Formula, Space group, System, Functional, Remark, Volume per atom [A^3/atom], experiment
monoclinic W2Mo2SeTe7, "Pm, no. 6", -, rVV10, -, 26.3, -
orthorhombic Pd5CuSn2, "Pmm2, no. 25", -, DFT-PBE, -, 16.3, -
monoclinic NiAl2, "P21/m, no. 11", -, PET-OMat-S (machine-learned potential), -, 13.6, -
GeSi2C2Sn, Cm, +0.75% biaxial strain in the (100) plane, DFT (LDA), -, 14.8, -
cubic La2Si2O7, "Fd-3m, no. 227", uniaxially strained by -2.4% along [001], DFT-PBEsol, -, 11.2, unstrained La2Si2O7 (P-1): volume 13.17 Å³/atom (diffraction)
rhombohedral MnFePt4Al2, "R-3m, no. 166", -, DFT-PBEsol, -, 14.2, -
tetragonal ordered PbS0.5Se0.5, "P4/nmm, no. 129", -, DFT (LDA), -, 25.8, -
trigonal In2AlN2Sb, "P3m1, no. 156", -, DFT-PBEsol, -, 18.3, -
Co2OTe, P3m1, +1.2% uniaxial strain along [11-20], DFT-PBEsol, -, 14.7, -
orthorhombic IrNiGeSi, "Pmc21, no. 26", -, MACE-MPA-0 (machine-learned potential), -, 14.1, -
Co4BC, I422, spins ferromagnetic, DFT (LDA), doubtful, 8.0, -
orthorhombic AlAgSTe, "Pmm2, no. 25", -, DFT-r2SCAN, -, 25.5, -
orthorhombic LiGaO2, "Pna21, no. 33", -, MACE-MPA-0 (machine-learned potential), -, 11.3, volume 10.75 Å³/atom (diffraction)
rhombohedral CaSc2NbO6, "R32, no. 155", -, SevenNet-l3i5 (machine-learned potential), -, 12.8, -
hexagonal Ti2Mo2C3Si, "P63/mmc, no. 194", -, SevenNet-0 (machine-learned potential), -, 11.8, -
AlC6, P6/mmm, -, PET-OMat-S (machine-learned potential), doubtful: it relaxed to a cell whose proportions differ from the given one's by over 8%, 16.6, -
LiNbO3-type MgSiO3, -, uniaxially strained by -1.5% along [0001], MACE-MPA-0 (machine-learned potential), -, 8.6, unstrained MgSiO3 (Pbca): volume 10.39 Å³/atom (diffraction)
Ge5SiN8, R-3m, -, DFT-PBEsol, -, 9.7, -
Mg2ZnO3, P-3m1, +1% uniaxial strain along [0001], revPBE+D3(BJ), -, 9.6, -
monoclinic MgGeO3, "C2/m, no. 12", -, rigid-ion Morse (force field), -, 11.1, "MgGeO3 (C2/c): volume 10.88 Å³/atom (293 K, diffraction)"
hexagonal Nb3AlC2, "P63/mmc, no. 194", -, PET-OMAD-S (machine-learned potential), -, 13.3, -
monoclinic BaNi2GeAs, "C2/m, no. 12", uniaxially strained by -2% along [010], DFT-PBEsol, -, 19.5, -
tetragonal CuAlO2, "I-42d, no. 122", +1.6% (001) biaxial strain, SevenNet-0 (machine-learned potential), -, 11.5, unstrained CuAlO2 (R-3m): volume 10.04 Å³/atom (diffraction)
rhombohedral GeSb2SeTe3, "R3m, no. 160", uniaxially strained by -2.4% along [0001], PET-MAD-S 1.6 (machine-learned potential), -, 28.3, -
GePbCSn, P-4m2, -, PBE+D3(BJ), -, 23.8, -
rhombohedral Sc3GaO6, "R-3, no. 148", -, MACE-MPA-0 (machine-learned potential), -, 11.5, -
trigonal ordered Sc0.5Al0.5N, "P3m1, no. 156", at a pressure of 15 GPa, DFT-PBEsol, -, 10.8, -
tetragonal ordered Ga0.75Al0.25, "P4/mmm, no. 123", -, DFT-PBE, -, 18.1, -
bcc In, -, -, DFT (LDA), -, 24.5, In (I4/mmm): volume 26.14 Å³/atom (diffraction)
layered perovskite Sr2RuO4, I4/mmm, -2.25% biaxial strain in the (001) plane, MACE-MPA-0 (machine-learned potential), -, 13.7, unstrained Sr2RuO4 (I4/mmm): volume 13.75 Å³/atom (diffraction)
Ag3GaO3, R32, -, DFT-r2SCAN, -, 15.1, -
hexagonal CsBa2PI2, "P-6m2, no. 187", -, PBE+D3, -, 44.9, -